Computed values

| formula | space group | theory | result | experiment |
|---|---|---|---|---|
| La2RuP2 | P4/nmm | r2SCAN meta-GGA | net magnetic moment 0.00 μB per atom | - |
| Fe1 La1 Sb3 | Pbcm | r2SCAN meta-GGA | density 7.28 g/cm³; energy above competing phases 74 meV/atom; cohesive energy 3.80 eV/atom; states at Fermi level 0.31 per eV per atom | - |
| As2 O3 | Pnma | r2SCAN+D4 | volume 14.1 Å³ per atom | As2 O3 (P21/c): volume 15.30 Å³/atom (diffraction) |
| Cu1 H1 S1 | P2_13 | HSE06 hybrid DFT | calculated band gap 3.21 eV | - |